Simulation summary

PBEsol predicts that Sc₄AsS₄ in C2/m, #12 has an atomic volume of 20 A^3/atom. SevenNet-0 (machine-learned potential) predicts that Au₃POSe₃ in Cm, #8 has an atomic volume of 26 A^3/atom. r²SCAN gives SrAl₂HfO₆ (strontium aluminum hafnium oxide) in P6̄m2, #187 an atomic volume of 13 A^3/atom. rev-vdW-DF2 gives HgClI in P2₁/m, #11 an atomic volume of 34 A^3/atom. PBEsol gives dibarium trisilicate in P2₁, #4 an atomic volume of 15 A^3/atom. Measurements on Ba2Si3O8 (P21) find a volume of 15.67 Å³/atom (diffraction). TM gives Tl₂CdPbS₄ (thallium cadmium lead sulfide) in I4̄2m, #121 an atomic volume of 25 A^3/atom. r²SCAN predicts that delta-tantalum mononitride has an atomic volume of 11 A^3/atom. Experiment gives TaN (P6/mmm) a volume of 11.31 Å³/atom (diffraction). r²SCAN predicts that Ca3SiO in Imma has an atomic volume of 21 A^3/atom. In the lab, Ca3SiO (Pnma) shows a volume of 20.98 Å³/atom (diffraction). WC predicts that Mg₄ZnTe₅ (magnesium zinc telluride) in R3̄m, #166 has an atomic volume of 25 A^3/atom. PBEsol predicts that ZnPtAg₃ intermetallic in Cm, #8 has an atomic volume of 16 A^3/atom. r²SCAN predicts that Ti₃TaC₃ (titanium tantalum carbide) in Cmcm, #63 (biaxially strained by +1.6% in the (010) plane) has an atomic volume of 12 A^3/atom. PET-OMat-S (machine-learned potential) predicts that TaCrW₂C₃ (tantalum chromium tungsten carbide) in R3m, #160 has an atomic volume of 11 A^3/atom. rev-vdW-DF2 predicts that hafnium triselenide in Cmcm, #63 (biaxially strained by +0.5% in the (010) plane) has an atomic volume of 24 A^3/atom. PBEsol predicts that fct CoPt has an atomic volume of 13 A^3/atom. As measured, it has a volume of 13.34 Å³/atom (diffraction). SevenNet-0 (machine-learned potential) gives Cr₂Ge₄SeTe₅ in C2/m, #12 an atomic volume of 25 A^3/atom. r²SCAN predicts that Ta₃ZnN (tantalum zinc nitride) in Cmcm, #63 (pressure: 2 GPa) has an atomic volume of 14 A^3/atom.